Formula, Symmetry, System, Theory, Remark, Result, experimental value
CdAs, Pbca, -, rev-vdW-DF2, doubtful: the gap is so narrow that the bands may be crossed or inverted, calculated band-gap energy 0.09 eV, -
TiNiSi2 (100), Pmn2_1, 5.7 Å film, PBE, -, mean nearest-neighbour distance 2.416 Å; slab thickness between the outermost nuclei 4.096 Å; shortest interatomic contact 2.312 Å, -
ordered AlAs0.5Sb0.5, P3m1, -, PBEsol, -, lattice parameter a 4.176 Å; c 6.890 Å; mass density 4.000 g/cc; mean nearest-neighbour distance 2.520 Å; shortest interatomic contact 2.473 Å, -
GaAlO3, P2_1, "nitrogen atom occupying an oxygen lattice site (next to 1 Al and 2 Ga), 8.33% N", HSE06@PBE, doubtful, calculated maximum bandgap in the neighbourhood of the Fermi energy 2.807 eV, "GaAlO3 (alloy, R-3c): band gap = 6.45 eV (film, XPS energy-loss onset)"
Hf4CN3, C2/m, "zirconium atom occupying a hafnium lattice site (next to 1 C and 5 N), 25% Zr", r2SCAN, -, density of electronic states g(E) within roughly 0.4 eV on either side of the Fermi level 0.261 states/eV per atom, -
CaNi4PbSi2, P-6m2, "neutral vacancy on the lead sublattice, 32-atom cell", PBE, -, density of electronic states g(E) within roughly 0.4 eV on either side of the Fermi level 0.597 states/eV per atom, -
RhAuPb4, I422, "(100) surface, 13.9 Å film", PBE, doubtful: it includes the strain energy of another functional's geometry, E_surf 0.33 J/m2, -
ordered Cs0.25Rb0.75, Fm-3m, "strontium atom occupying a cesium lattice site, 1 in 8", PBEsol, -, density of electronic states g(E) within roughly 0.4 eV on either side of the Fermi level 0.956 states/eV per atom, -
RuNiGe2, P21, -, PBEsol, doubtful, density of electronic states g(E) within roughly 0.2 eV on either side of the Fermi level 0.196 states/eV per atom, -
Ga2Al2GeO8, C2/m, "nitrogen atom occupying an oxygen lattice site (next to 1 Ga and 2 Ge), 1 in 16", r2SCAN, -, lattice parameter a 11.96 Å; lattice parameter b 2.948 Å; c 9.344 Å; average of the 3 shortest interatomic distances from the doping site 1.924 Å; ΔV_atom/V_atom 0.931 %, -
CdZnSe2, P3m1, "(11-20) surface, 8.3 Å film", vdW-DF2, -, VBM depth below vacuum 6.16 eV, -
InAlPSb, Pmm2, "Cd substituting for Al, 1 in 8", mBJ, -, calculated maximum bandgap in the neighbourhood of the Fermi energy 0.710 eV; calculated HOMO-LUMO gap 0.000 eV, -
ordered AlP0.5As0.5, R3m, "germanium atom occupying a phosphorus lattice site, under +1.2% of biaxial strain in the (0001) plane ({111} on the underlying cubic axes), 1 in 7", PBEsol+D3(BJ), "doubtful: the moment doesn't fit the electron count, so bands are partly filled on this k-mesh", net spin magnetization integrated over the cell 0.776 Bohr magnetons; largest atomic spin magnetic moment 0.209 Bohr magnetons, -
rock-salt SnSb (001), Fm-3m, 6.2 Å film, PBE, -, work function Φ 4.46 eV, -
VBr3, R-3, -, rev-vdW-DF2, -, lattice parameter a 6.330 Å; c 18.20 Å; mass density 4.585 g/cc; mean nearest-neighbour distance 2.527 Å; mean spacing of neighbouring layers 6.067 Å, "a = 6.4, c = 18.53 Å (FeCl3 type, 298 K), density = 4.2 g/cm³ (293 K, pyknometry)"
TaN, P-6m2, under -2.4% of biaxial strain in the (0001) plane, r2SCAN, -, density of electronic states g(E) within roughly 0.4 eV on either side of the Fermi level 0.034 states/eV per atom, -